{"compound": "chalcopyrite MgSiN2", "space_group": "I-42d", "system": "at 5 GPa", "method": "evGW0@PBEsol", "theoretical band-gap energy [eV]": 5.01, "experimental value": "MgSiN2 (wurtzite-type superstructure, orthorhombic, Pna21) at ambient pressure: band gap = 5.6 eV (powder, X-ray absorption and emission spectroscopy)"}
{"compound": "MoNbCN", "space_group": "P21/m", "method": "r²SCAN+D3(BJ)-ATM", "heat of formation [eV/atom]": -0.56}
{"compound": "tetragonal Y2ZrN3 (yttrium zirconium nitride)", "space_group": "I4/mmm, No. 139", "method": "MACE-MPA-0 (machine-learned potential)", "heat of formation [eV/atom]": -1.74}
{"compound": "tetragonal InAlP2 (indium aluminum phosphide)", "space_group": "P-4m2, No. 115", "system": "biaxially strained by +3% in the (001) plane", "method": "DFT (PBEsol)", "remark": "without LO-TO splitting", "top zone-centre optical mode [cm⁻¹]": 395}
{"compound": "Hf2Nb2N3", "space_group": "Imm2", "method": "HSE06 hybrid DFT", "remark": "doubtful: it includes the strain energy of another functional's geometry", "heat of formation [eV/atom]": -1.31}
{"compound": "cubic Hf-W-Ga compound HfWGa4", "space_group": "F-43m, No. 216", "method": "DFT (PBEsol)", "remark": "without LO-TO splitting", "top zone-centre optical mode [cm⁻¹]": 341}
{"compound": "tetragonal SrPtGe3 (strontium platinum germanide)", "space_group": "I4mm, No. 107", "method": "BEEF-vdW", "theoretical band-gap energy [eV]": 0.00, "experimental value": "band gap = 0 eV (BaNiSn3 type, a metal, no gap)"}
{"compound": "GaCl2I", "space_group": "C2/m", "system": "at 3 GPa", "method": "HSE06+D3", "mean atomic volume [A^3/atom]": 28.4}
{"compound": "hexagonal Nb-Au-Al compound NbAuAl", "space_group": "P-6m2, No. 187", "method": "GAM", "heat of formation [eV/atom]": -0.09}
{"compound": "orthorhombic YNiB2 (yttrium nickel boride)", "space_group": "Amm2, No. 38", "system": "+2.25% strain along the [100] axis, no transverse cell relaxation", "method": "HSE06 hybrid DFT", "lowest ω_opt(Γ) (< 0 if imaginary) [cm⁻¹]": 138.1}
{"compound": "GaAl3N4", "space_group": "R3m", "system": "+2% biaxial strain in the (0001) plane", "method": "r2SCAN meta-GGA", "lattice constant a [Å]": 3.175, "lattice constant c [Å]": 30.29, "density [g/cm3]": 3.894, "mean nearest-neighbour (NN) spacing [Å]": 1.904, "minimum first-shell coordination distance d_min of Ga [Å]": 1.951, "maximum first-shell bond length around gallium [Å]": 1.965}
{"compound": "monoclinic MgCd2HgTe4 (magnesium cadmium mercury telluride)", "space_group": "P2/m, No. 10", "method": "DFT (PBEsol)", "density [g/cm3]": 7.415, "mean nearest-neighbour (NN) spacing [Å]": 2.957, "lattice constant a [Å]": 7.362, "b [Å]": 4.212, "lattice constant c [Å]": 7.366, "conventional unit-cell parameter β [degrees]": 109.7}
{"compound": "TaNbCN", "space_group": "P-3m1", "method": "DFT (PBEsol)", "remark": "without LO-TO splitting", "top zone-centre optical mode [cm⁻¹]": 648}
{"compound": "cubic BeCd3S4 (beryllium cadmium sulfide)", "space_group": "P-43m, No. 215", "method": "HSE06 hybrid DFT", "remark": "doubtful: it includes the strain energy of another functional's geometry", "heat of formation [eV/atom]": -0.80}
{"compound": "rhombohedral zinc telluride", "space_group": "R3m, No. 160", "method": "HSE06 hybrid DFT", "theoretical band-gap energy [eV]": 2.39, "experimental value": "ZnTe (cubic, F-43m): band gap = 2.2 eV (298 K)"}
{"compound": "orthorhombic Y-Cu-In compound Y2Cu2In", "space_group": "Immm, No. 71", "method": "HSE06 hybrid DFT", "remark": "without LO-TO splitting", "top zone-centre optical mode [cm⁻¹]": 196}
{"compound": "monoclinic Mg2BrI3", "space_group": "Pm, No. 6", "method": "rVV10", "heat of formation [eV/atom]": -1.48}
{"compound": "cubic Sc-Nb-Rh compound ScNbRh4", "space_group": "F-43m, No. 216", "method": "vdW-DF-cx", "remark": "without LO-TO splitting", "top zone-centre optical mode [cm⁻¹]": 337}
{"compound": "orthorhombic Co-Cu-Ag compound CoCuAg8", "space_group": "Cmmm, No. 65", "method": "HSE06 hybrid DFT", "remark": "not the ground state", "density of states within about 0.2 eV of the Fermi energy [states/eV per atom]": 0.235, "spin polarization near the Fermi level [%]": 1.03, "maximum local spin moment [Bohr magnetons]": 2.072}
{"compound": "Mg4SeTe3", "space_group": "I-42m", "system": "-0.8% biaxial strain in the (001) plane", "method": "GW (G0W0@PBE)", "theoretical minimum direct energy gap [eV]": 3.542}
{"compound": "BaAgIn2Ge", "space_group": "Imm2", "method": "HSE06 hybrid DFT", "density of states within about 0.2 eV of the Fermi energy [states/eV per atom]": 0.217}
{"compound": "orthorhombic Sc2Se2Te", "space_group": "Immm, No. 71", "system": "biaxially strained by +0.5% in the (100) plane", "method": "AM05", "mean atomic volume [A^3/atom]": 26.4}
{"compound": "tetragonal YInSc2Te2 (yttrium indium scandium telluride)", "space_group": "P4mm, No. 99", "system": "biaxially strained by +1.6% in the (001) plane, cell otherwise fixed", "method": "r2SCAN meta-GGA", "density of states within about 0.2 eV of the Fermi energy [states/eV per atom]": 0.900, "energy relative to the unstrained structure [meV atom⁻¹]": 4.473, "average of the two in-plane principal stresses (tension taken as positive) [GPa]": 1.746}
{"compound": "trigonal CsInBiH (cesium indium bismuth hydride)", "space_group": "P3m1, No. 156", "method": "DFT-LDA", "heat of formation [eV/atom]": -0.32}